DFT results

Crystal	System	measured	Method	Remark	Highest zone-center phonon frequency [cm-1]
zinc-blende HgSe	in the CdSe lattice	unstrained HgSe (F-43m): highest zone-centre phonon 133 cm⁻¹ (90 K, Raman scattering)	MACE-MPA-0+D3(BJ) (machine-learned potential)	without LO-TO splitting	124